* monoclinic Ga2Al2N3As (Cm, monoclinic): DFT-PBEsol (remark: without LO-TO splitting) highest Γ-point phonon frequency 651 cm^-1
* GePbC3 (R-3m): rev-vdW-DF2 lowest q = 0 optical phonon frequency ν_opt (minus sign if imaginary) -105.4 cm^-1
* orthorhombic TaNb2Sb3 (Imm2, orthorhombic), 3 GPa: hybrid DFT (HSE06) atomic volume 20.4 A^3/atom
* rhombohedral PtNi (R-3m, rhombohedral), same cell size and shape as CuNi: DFT-PBEsol near-Fermi-level density of states (DOS, window half-width ≈ 0.2 eV) 1.313 states/eV per atom, mean Fermi speed 3.831 10⁵ m/s, spin polarisation in the vicinity of the Fermi level -47.91 %, maximum spin magnetic moment on a single atom 0.604 μB; vs lab value: unstrained Ni0.5Pt0.5 (alloy, Fm-3m): ordered moment = 0.28 μB (for Ni, magnetic diffuse neutron scattering)
* monoclinic Sn3CSi6 (Cm, monoclinic): DFT-PBEsol (remark: doubtful: the cell and its end members may not have kept one structure) energy of mixing ΔE_mix (reference states: Sn2Si3 and C2Si3, both in space group Cm) 33.25 meV atom⁻¹
* rhombohedral LaScIn2O6 (R-3, rhombohedral), same cell size and shape as LaAlIn2O6: hybrid DFT (HSE06) (remark: without LO-TO splitting) highest Γ-point phonon frequency 674 cm^-1
* rhombohedral ordered Mg0.8Zn0.2Se (R-3m, rhombohedral): DFT-PBEsol stiffness matrix element C13 38.40 GPa, stiffness matrix element C33 126.0 GPa, stiffness matrix element C44 40.79 GPa, Poisson's ratio from the Hill-averaged bulk and shear moduli 0.248, longitudinal wave velocity of the polycrystalline aggregate 5.124 km s⁻¹, isotropic aggregate VS 2.967 km s⁻¹
* rhombohedral ZnHfO3 (R3c, rhombohedral), same cell size and shape as ZnTiO3: DFT (r2SCAN) calculated band gap 4.83 eV
* CaLi2InS4 (I-42m): DFT (r2SCAN) atomic volume 21.1 A^3/atom
* tetragonal Ti2TaRh (P4/mmm, tetragonal): MS1 E_f -0.47 eV/atom
* cubic K (Im-3m, cubic), -1% isotropic strain within the (001) plane: HISS calculated band gap 0.00 eV; vs lab value: unstrained K (Im-3m): band gap = 0 eV (a metal, no gap)
* trigonal MnSe2 (P-3m1, trigonal), same cell size and shape as MnS2: r2SCAN+rVV10 lowest q = 0 optical phonon frequency ν_opt (minus sign if imaginary) 151.1 cm^-1
* orthorhombic LaPd (Cmcm, orthorhombic): hybrid DFT (HSE06) atomic volume 25.8 A^3/atom
* tetragonal ordered Hf1.5Ti0.5Pd (P4mm, tetragonal), -1.6% isotropic strain within the (001) plane: DFT-PBEsol near-Fermi-level density of states (DOS, window half-width ≈ 0.2 eV) 0.697 states/eV per atom, elastic strain energy 3.080 meV atom⁻¹, average of the two in-plane principal stresses (tension taken as positive) -1.733 GPa
* TiRh2NiB (P4/mmm): DFT-PBEsol E_f -0.42 eV/atom
* hexagonal Y2Au2Te (P-6m2, hexagonal): DFT-PBEsol stiffness matrix element C33 88.33 GPa, stiffness matrix element C44 8.91 GPa, Poisson's ratio from the Hill-averaged bulk and shear moduli 0.420, longitudinal wave velocity of the polycrystalline aggregate 3.215 km s⁻¹, isotropic aggregate VS 1.196 km s⁻¹, Debye temperature ΘD from the average sound velocity 136.9 K